{"formula": "Sr4ScNbSe8", "sg": "C2/m", "case": "at 2 GPa", "xc": "PBE", "unit-cell parameter a [Å]": 16.26, "lattice parameter b [Å]": 5.053, "unit-cell edge length c [Å]": 10.06, "crystallographic density D_x [g/cm^3]": 4.736, "average nearest-neighbor distance [Å]": 2.699, "shortest bond length from Nb to its first coordination sphere [Å]": 2.526}
{"formula": "Mg2Cd2P2BrCl", "sg": "C2", "case": "[010] axis strained uniaxially by +1%", "xc": "PBE", "unit-cell parameter a [Å]": 13.45, "lattice parameter b [Å]": 6.372, "unit-cell edge length c [Å]": 5.991, "crystallographic density D_x [g/cm^3]": 3.231, "average nearest-neighbor distance [Å]": 2.480, "shortest bond length from Cl to its first coordination sphere [Å]": 2.440}
{"formula": "In2O3", "sg": "R-3c", "case": "at 15 GPa", "xc": "PBEsol", "unit-cell parameter a [Å]": 5.427, "crystallographic density D_x [g/cm^3]": 7.804, "average nearest-neighbor distance [Å]": 2.078, "⟨d⟩ from the In site to its 6 NNs [Å]": 2.145, "experiment": "In2O3 (corundum type, R-3c) at ambient pressure: a = 5.49, c = 14.52 Å; In2O3 (hexagonal, R-3c) at ambient pressure: density 7.311 g/cm³"}
{"formula": "K2Ag2SeTe", "sg": "P4mm", "case": "[001] axis strained uniaxially by +2.4%", "xc": "PBEsol", "unit-cell parameter a [Å]": 4.555, "unit-cell edge length c [Å]": 7.956, "crystallographic density D_x [g/cm^3]": 5.036, "average nearest-neighbor distance [Å]": 3.000, "shortest bond length from Ag to its first coordination sphere [Å]": 2.800, "largest Ag–ligand distance in the first coordination shell [Å]": 2.855}
{"formula": "WMn3Co4P4", "sg": "Pm", "case": "+2.25% biaxial strain in the (100) plane", "xc": "PBE", "unit-cell parameter a [Å]": 5.771, "lattice parameter b [Å]": 3.584, "unit-cell edge length c [Å]": 6.879, "crystallographic density D_x [g/cm^3]": 8.267, "average nearest-neighbor distance [Å]": 2.293, "shortest bond length from Co to its first coordination sphere [Å]": 2.174}
{"formula": "TiPd", "sg": "Pmma", "case": "at 9 GPa", "xc": "PBEsol", "unit-cell parameter a [Å]": 4.463, "lattice parameter b [Å]": 2.714, "unit-cell edge length c [Å]": 4.755, "crystallographic density D_x [g/cm^3]": 8.895, "average nearest-neighbor distance [Å]": 2.669, "⟨d⟩ from the Pd site to its 12 NNs [Å]": 2.730, "experiment": "TiPd (Pmma): a = 4.55 Å (powder, X-ray diffraction, on the paper's own axes)"}
{"formula": "InAl5N3P3", "sg": "P3m1", "xc": "PBE", "unit-cell parameter a [Å]": 3.520, "unit-cell edge length c [Å]": 17.93, "crystallographic density D_x [g/cm^3]": 3.319, "average nearest-neighbor distance [Å]": 2.093}
{"formula": "ScInAl2As4", "sg": "P4/mmm", "xc": "r2SCAN", "unit-cell parameter a [Å]": 3.836, "unit-cell edge length c [Å]": 10.99, "crystallographic density D_x [g/cm^3]": 5.273, "average nearest-neighbor distance [Å]": 2.713}